GaOF [Pnma] by hybrid DFT (HSE06) -> computed minimum direct band gap 4.72 eV
CaMgAsF [P4/nmm] by hybrid DFT (HSE06) -> computed minimum direct band gap 2.02 eV
(S8)3(AsI3) [R3m] by DFT (r2SCAN) -> computed minimum direct band gap 2.60 eV
Li2Ti6O13 [C2/m] by DFT (r2SCAN) -> computed minimum direct band gap 3.42 eV [lab value: band gap 3.52 eV (powder)]
Cs2CeCl6 [Fm-3m] by hybrid DFT (HSE06) -> computed minimum direct band gap 3.36 eV
Hg2BeTe3 [Cmc2_1] by hybrid DFT (HSE06) -> computed minimum direct band gap 1.22 eV
NaGaZrO4 [Pmc2_1] by hybrid DFT (HSE06) -> computed minimum direct band gap 4.62 eV
Al5P3Se3 [Pmm2] by hybrid DFT (HSE06) -> computed minimum direct band gap 1.72 eV
WZ gallium(III) arsenide by hybrid DFT (HSE06) -> computed minimum direct band gap 1.35 eV, computed band gap with SOC 1.23 eV [lab value: GaAs (zincblende, F-43m): band gap 1.43 eV, band gap 1.4 eV]
K2HgSe2 [I4/mmm] by hybrid DFT (HSE06) -> computed minimum direct band gap 2.64 eV
K2SeBr6 [Fm-3m] by hybrid DFT (HSE06) -> computed minimum direct band gap 2.64 eV
RhSnTe [P2_1/c] by hybrid DFT (HSE06) -> computed minimum direct band gap 0.65 eV